Computed values

Formula	Space group	System	Method	Remark	Result	measured
rhombohedral Ge5Si3	R3m	Mn-on-Si substitution (MnSi) (site 1 of 3), 1 out of 12	PET-OMat-S (machine-learned potential)	-	substitution energy 1.69 eV	-
tetragonal lanthanum silver oxysulfide	P4/nmm	-	DFT-PBEsol	-	lattice constant a 4.034 Å; lattice constant c 8.856 Å; density 6.795 g/cm³; mean distance to the nearest neighbour 2.500 Å; shortest distance between two atoms 2.362 Å	a = 4.05, c = 9.039 Å (X-ray diffraction), density 6.3 g/cm³ (directly measured, not from X-ray cell, measured density)
cubic O3SYb4	Pm-3m	-	DFT-PBEsol	-	calculated band gap 0.00 eV	-
trigonal MoS3SeTi	P3m1	neutral Ti monovacancy (VTi), 24-atom host supercell, chemical potentials taken from the elemental phases	DFT-r2SCAN	doubtful: it includes the strain energy of another functional's geometry	formation energy 5.49 eV	-
SnSi2CGe2	P3m1	Al substituting for Sn, 1 in 4	PET-OMat-S (machine-learned potential)	-	substitution energy -0.70 eV	-
orthorhombic La3Pb7	Cmmm	-	DFT-r2SCAN	-	density of states within about 0.2 eV of the Fermi level 0.530 states/eV per atom	-
rhombohedral AlCoO3	R-3	-	DFT-PBEsol	-	lattice constant a 4.786 Å; lattice constant c 12.85 Å; density 5.233 g/cm³; mean distance to the nearest neighbour 1.863 Å; shortest distance between two atoms 1.854 Å	-
orthorhombic N4Ta3W	Imm2	-	MACE-MPA-0 (machine-learned potential)	without LO-TO splitting	highest zone-center phonon 482 cm-1	-
ZrTiSi4	Pmmn	(010) surface, 5.4 Å film	DFT-r2SCAN	-	work function 4.40 eV	-
rhombohedral Cu3S3SeTa	R3m	-	DFT-PBEsol	-	longitudinal speed of sound in a polycrystal 3.820 km/s; transverse speed of sound in a polycrystal 2.228 km/s; elastic Debye temperature 268.9 K	-
B1 lead selenide	-	-	DFT-HSE06	-	calculated smallest direct gap 0.651 eV	smallest direct gap 0.29 eV (rocksalt, 300 K)
monoclinic MoReS4	Cm	two-dimensional (2D) nanosheet, 1L	DFT-PBE	doubtful: it includes the strain energy of another functional's geometry	formation energy -0.59 eV/atom	-
GaAlAsSb	P3m1	(11-20) surface, 4.2 Å film	DFT-HSE06	-	calculated smallest direct gap 2.295 eV	-
cubic Ag4LiMg3	Im-3m	-	DFT-PBEsol	doubtful: it includes the strain energy of another functional's geometry	energy of mixing from MgAg and LiAg in the Pm-3m structure -2.700 meV/atom	-
trigonal Mo2SSeTe2	P3m1	neutral Cu interstitial (Cu_i), 24-atom host supercell, chemical potentials taken from the elemental phases	PBE+D3(BJ)	-	formation energy 1.34 eV	-
orthorhombic CoMnP	Pnma	-	DFT-PBEsol	-	volume 10.8 Å³/atom	volume 11.64 Å³/atom (diffraction)
Zr2Rh	I4/mcm	neutral Rh vacancy, 24-atom cell	DFT-PBEsol	-	density of states within about 0.4 eV of the Fermi level 1.286 states/eV per atom	-
wurtzite mercury sulfide	-	(11-20) facet, d_slab = 4.2 Å	DFT-PBEsol	-	electron affinity 4.14 eV	-
hexagonal HgKSb	P63/mmc	neutral Hg monovacancy (VHg), periodic cell with 24 atoms	DFT-PBEsol	-	mean outward shift of the defect site's first shell of neighbours -0.107 Å; largest shift of a host atom 0.107 Å	-
orthorhombic PdTh	Pnma	(0 0 1) facet, d_slab = 14.5 Å	DFT-r2SCAN	-	mean distance to the nearest neighbour 2.921 Å; distance between the film's outermost nuclei 13.20 Å; shortest distance between two atoms 2.843 Å	-
Mg3CdF8	Pm-3m	-	CHGNet 0.3.0 (machine-learned potential)	doubtful: the cell and its end members may not have kept one structure	energy of mixing from CdF2 and MgF2 in the Fm-3m structure 35.54 meV/atom	-
orthorhombic cesium lead bromide	Pnma	(0 1 0) facet, d_slab = 9.3 Å	DFT-PBE	-	mean distance to the nearest neighbour 3.004 Å; distance between the film's outermost nuclei 7.489 Å; shortest distance between two atoms 2.806 Å	-
hexagonal palladium monotelluride	-	In-on-Pd substitution (InPd), 1 out of 16	WC	-	density of states within about 0.4 eV of the Fermi level 0.520 states/eV per atom	-
monoclinic Al4AsIn8P10Sb	Cm	-	DFT-PBEsol	-	hole mass (harmonic mean over directions) 0.189 m_e; energy of mixing from In4Al2P5As and In4Al2P5Sb in the Pm structure 1.058 meV/atom	-